| Crystal | Symmetry | Method | Remark | Energy of formation [eV per atom] | expt. |
|---|---|---|---|---|---|
| orthorhombic tungsten diphosphide | - | GGA-PBEsol | - | -0.48 | - |
| L12 TiPd3 | Pm-3m | SevenNet-l3i5 (machine-learned potential) | - | -0.64 | TiPd3 (P63/mmc): formation enthalpy = -260 kJ/mol, or -0.674 eV per atom |
| CuPt-ordered InGaSb2 | - | LDA | doubtful: it includes the strain energy of another functional's geometry | -0.11 | - |
| Ga2Al4P2SbAs3 | P1 | GGA-PBEsol | - | -0.37 | - |
| bismuth disulfide | C2/m | PET-MAD-S 1.6 (machine-learned potential) | - | -0.37 | - |
| InGaS2 | R3m | SevenNet-l3i5+D3(BJ) (machine-learned potential) | - | -0.63 | - |
| Sc2AlN3 | Cmc21 | LDA | doubtful: it includes the strain energy of another functional's geometry | -2.00 | - |
| TaNb5O15 | P1 | SevenNet-0+D3(BJ) (machine-learned potential) | - | -2.55 | - |
| In6P2Sb3As | Pmm2 | GGA-PBEsol | - | -0.10 | - |
| In2GaAl3N6 | Cm | WC | doubtful: it includes the strain energy of another functional's geometry | -0.92 | - |
| Mo4S7Se | Cm | rev-vdW-DF2 | doubtful: it includes the strain energy of another functional's geometry | -1.04 | - |
| VMoO2 | P-3m1 | GGA-PBEsol | doubtful: it includes the strain energy of another functional's geometry | -1.48 | - |